PBE run on VTiHf₂O₈ (space group Pm, monoclinic) (remark: doubtful: the gap is so narrow that the bands may be inverted) finished: mean electron effective mass = 1.50 m_e
PBE run on rock-salt MgS (space group Fm-3m) finished: volume = 18 Å³/atom; vs experimental value: volume = 17.61 Å³/atom (diffraction)
PET-OMat-S (machine-learned potential) run on ordered Sn₁.₅GeSi₀.₅N₄ (space group C2/m, monoclinic), +2% uniaxial strain along [001], other dimensions held finished: energy relative to the unstrained cell = 5.518 meV/atom, uniaxial stress, positive in tension = 7.550 GPa
PBEsol run on cubic zirconium dioxide finished: hole mass (harmonic mean over directions) = 0.698 m_e, shear modulus (Hill average) = 110.3 GPa, Young's modulus (Hill average) = 289.1 GPa, elastic constant C11 = 548.8 GPa, elastic constant C44 = 66.52 GPa; vs experimental value: Young's modulus = 210 GPa (cubic), C11 = 410 GPa (cubic, single crystal, Y2O3-stabilised, 4-20 wt% Y2O3), C44 = 60 GPa (cubic, single crystal); ZrO2 (monoclinic, P21/c): shear modulus = 97 GPa (polycrystal, extrapolated to zero porosity)
PBE+D3(BJ) run on Mo2Se3Te (space group P3m1), +1% uniaxial strain along [11-20] finished: calculated smallest direct gap = 1.074 eV; vs experimental value: Mo2Se3Te (alloy, P63/mmc): optical gap = 1.42 eV (1 layer, photoluminescence peak)
Stillinger-Weber (force field) run on wurtzite cadmium sulphide (space group P6₃mc, hexagonal), +1% uniaxial strain along [11-20] (remark: without LO-TO splitting) finished: highest zone-center phonon frequency = 382 cm-1; vs experimental value: CdS (F-43m): highest zone-centre phonon = 246 cm⁻¹ (film, 4.1 nm, 100 K, in situ resonant Raman)
PBE0@PBE run on cubic LaAlO3 (space group Pm-3m) finished: calculated band gap = 5.8 eV; vs experimental value: LaAlO3 (perovskite, R-3c): band gap = 5.6 eV
PBEsol run on CuNd₂S₄ (space group I4/mmm, tetragonal) finished: density = 5.663 g/cm³, mean distance to the nearest neighbour = 2.480 Å, lattice constant a = 4.356 Å, lattice constant c = 14.84 Å, mean distance from the Nd site to its 9 nearest neighbours = 3.022 Å
PBE run on Ru₃LaSiSb (space group P-6m2, hexagonal), +0.8% uniaxial strain along [1-100] finished: density of states within about 0.2 eV of the Fermi level = 0.844 states/eV per atom
PBE+D3(BJ) run on ordered W₀.₇₅Mo₀.₂₅SeTe (space group Pmm2, orthorhombic), -1% uniaxial strain along [001] finished: calculated band gap = 0.7 eV
MACE-MPA-0 (machine-learned potential) run on VNbN₂ (space group Pmm2, orthorhombic), -1% uniaxial strain along [100] finished: energy relative to the unstrained cell = 1.293 meV/atom, uniaxial stress, positive in tension = -4.252 GPa
PBE run on InMn₂BiO₆ (space group R3, rhombohedral) (remark: doubtful) finished: mean distance from the In site to its 3 nearest neighbours = 2.187 Å
PBE run on AsTe (space group Fm-3m, cubic), -1% biaxial strain in the (111) plane (remark: doubtful) finished: density of states within about 0.2 eV of the Fermi level = 0.571 states/eV per atom, mean Fermi velocity = 14.27 10⁵ m/s
PBE run on Au4V2O7 (space group P-3m1) (remark: doubtful) finished: density of states within about 0.4 eV of the Fermi level = 0.333 states/eV per atom
PBEsol run on rock-salt lutetium monosulfide (space group Fm-3m, cubic) finished: volume = 19 Å³/atom; vs experimental value: volume = 19.21 Å³/atom (diffraction)
PBEsol+D3 run on orthorhombic silicon diselenide finished: calculated smallest direct gap = 1.581 eV